Computed values

FeNi$_2$(001) (space group P2/m) (6.0 Å thick film) was studied in GGA-PBEsol, where its density of states within about 0.2 eV of the Fermi level equals 1.017 states/eV per atom, its spin polarisation near the Fermi level equals -69.55 % and its largest spin moment on one atom equals 2.847 μB.
Within DFT-LDA, the P$_\text{S}$ defect (site 1 of 5) in Zn$_8$S$_5$Se$_3$ (space group P3m1) (6.67% P-doped) (remark: doubtful) is found to have a net spin moment of the cell of 0.000 μB and a largest spin moment on one atom of 0.000 μB.
The (100) surface of stishovite (SiO2) (space group P42/mnm) (10.6 Å film) was studied in HSE06@PBE, where its computed band gap equals 6.52 eV. Experimentally, bulk SiO2 (P42/mnm) has an optical gap of 8.75 eV (single crystal, 290 K, optical absorption threshold).
Within r2SCAN meta-GGA, CsRbO$_2$(100) (space group Imm2) (6.3 Å thick film) is found to have a mean distance to the nearest neighbour of 2.183 Å, a distance between the film's outermost nuclei of 4.327 Å and a shortest distance between two atoms of 1.499 Å.
Pd3AgCu2Sn2 (space group Pm) was studied in GGA-PBE, where its lattice constant a equals 5.018 Å, its lattice constant b equals 4.557 Å, its lattice constant c equals 5.720 Å, its density equals 10.05 g/cm³, its mean distance to the nearest neighbour equals 2.747 Å and its β of the conventional cell equals 90.04 °.
Within GGA-PBE, TiNbGe$_2$Si$_2$(100) (space group C2) (6.4 Å thick film) is found to have a density of states within about 0.2 eV of the Fermi level of 0.561 states/eV per atom.
A neutral Cd vacancy (site 3 of 6) in Cd3SSe2 (space group P3m1) (36-atom cell, from the pure elements) was studied in WC (remark: doubtful: it includes the strain energy of another functional's geometry), where its defect formation energy equals 3.93 eV.
Within HSE06@PBE, tetragonal ZrO$_2$(100) (7.2 Å thick film) is found to have a computed smallest direct gap of 5.428 eV. In experiments on ZrO2 (tetragonal, P42/nmc), the smallest direct gap is 5.87 eV (film, nanostructure, 5 nm layers in Al2O3 nanolaminate, Al2O3 absorption subtracted, optical transmission and reflection).
PdNiSi$_2$(100) (space group P2$_1$) (9.0 Å thick film) was studied in GGA-PBEsol, where its computed band gap equals 0.00 eV.
ZrMoIr$_2$Si$_2$ (space group Pmn2$_1$) was studied in MACE-MPA-0 (machine-learned potential), where its energy of formation equals -0.84 eV/atom.
HfTiVN$_3$ (space group P3m1) was studied in PET-OMat-S (machine-learned potential) (remark: without LO-TO splitting), where its top optical phonon equals 551 cm-1.
Within PBE+D3(BJ), the Cl$_\text{O}$ defect in orthorhombic HgO (on 1 of 16 sublattice sites) is found to have a lattice constant a of 6.830 Å, a lattice constant b of 5.613 Å, a lattice constant c of 3.704 Å, a mean distance from the doped site to its 2 nearest neighbours of 2.461 Å and a change in volume per atom of 3.223 %.
Within r2SCAN meta-GGA, the Ca$_\text{Na}$ defect (4-fold site) in Na$_2$CrO$_4$ (space group Cmcm) (on 1 of 12 sublattice sites) is found to have a net spin moment of the cell of 1 μB and a largest spin moment on one atom of 0.566 μB.
Within GGA-PBEsol, substitutional cesium on the rubidium site in vacancy-ordered double perovskite PtRb<sub>2</sub>Cl<sub>6</sub> (1 of 8 replaced) is found to have a lattice constant a of 9.925 Å, a mean distance from the doped site to its 12 nearest neighbours of 3.556 Å and a change in volume per atom of 1.226 %.
Within rev-vdW-DF2, a two-dimensional structure of α-GeS (4-layer stack) is found to have a cleavage energy of 0.52 J/m2.
In$_4$Al$_2$B$_2$Sb$_7$As (space group Amm2) was studied in r2SCAN meta-GGA, where its volume equals 28.2 Å³/atom.
Within LAK, the Te$_\text{P}$ defect (site 4 of 6) in Al$_4$P$_3$As (space group R3m) (16.7% Te-doped) (remark: doubtful: the moment doesn't fit the electron count, so bands are partly filled on this k-mesh) is found to have a computed widest gap near the Fermi level of 1.356 eV and a computed gap between filled and empty levels of 0.000 eV.
Within DFT-LDA, In$_2$SeS (space group Pm) is found to have a computed band gap of 0.38 eV.
Within r2SCAN meta-GGA, PdSn$_4$(001) (space group Ccce) (12.8 Å thick film) is found to have a density of states within about 0.2 eV of the Fermi level of 0.428 states/eV per atom.
Cs2GeF6 (space group Fm-3m) was studied in SevenNet-0 (machine-learned potential), where its highest zone-centre vibration of the computed cell equals 539.3 cm⁻¹.
Within GGA-PBE, the (11-20) surface of ScAlO3 (space group R3c) (5.1 Å film) is found to have a computed band gap of 3.85 eV.
Within GGA-PBEsol, MgPbO2 (space group P4/nmm) is found to have a lattice constant a of 3.979 Å and a lattice constant c of 9.101 Å.
Within GGA-PBE, RuNi2AgAl4 (space group R-3m) is found to have a density of states within about 0.4 eV of the Fermi level of 0.313 states/eV per atom.
Within PBE0, Ba6SnSiO10 (space group I-42m) (remark: doubtful: it includes the strain energy of another functional's geometry) is found to have an energy of mixing from Ba3SiO5 and Ba3SnO5 in the I4/mcm structure of 19.42 meV/atom.
Within WC, GaPO$_4$(100) (space group I$\bar{4}$) (7.4 Å thick film) (remark: doubtful: it includes the strain energy of another functional's geometry) is found to have a surface energy of 0.90 J/m2.
MgAl$_7$ (space group R$\bar{3}$m) was studied in PET-MAD-S 1.6 (machine-learned potential), where its volume equals 16.6 Å³/atom.
InCo(110) (space group Pm$\bar{3}$m) (8.7 Å thick film) was studied in GGA-PBEsol, where its computed band gap equals 0.00 eV.
Within PET-OMat-S (machine-learned potential), GaAs is found to have an energy of formation of -0.33 eV/atom. Experiment gives GaAs (F-43m) a formation enthalpy of -17 kcal/mol (298 K).
ScCoSi (space group Pnma) was studied in GGA-PBEsol, where its volume equals 14.2 Å³/atom.
LaBiAl$_2$O$_6$(100) (space group I$\bar{4}$2m) (10.7 Å thick film) was studied in GGA-PBEsol, where its ionization energy equals 6.16 eV.
Within PW91, orthorhombic PtSi(100) (space group Pnma) (11.1 Å thick film) (remark: doubtful: it includes the strain energy of another functional's geometry) is found to have a surface energy of 1.38 J/m2.
Within GGA-PBEsol, HfMo$_2$Si$_6$ (space group C222) is found to have a volume of 14.1 Å³/atom.